Simulation summary

r2SCAN meta-GGA gives KRu₂P₂ in I4/mmm, No. 139 a mean atomic volume of 20.2 A^3/atom.
r²SCAN+U gives PbNiF₆ in R3̄, No. 148 a mean atomic volume of 13.4 A^3/atom. Measurements on it find a volume of 13.71 Å³/atom (diffraction).
r2SCAN meta-GGA gives CaNi₂As₂ in I4/mmm, No. 139 a mean atomic volume of 16.3 A^3/atom.
r2SCAN meta-GGA predicts that FeSi₄P₄ in P1, No. 1 has a mean atomic volume of 15.9 A^3/atom.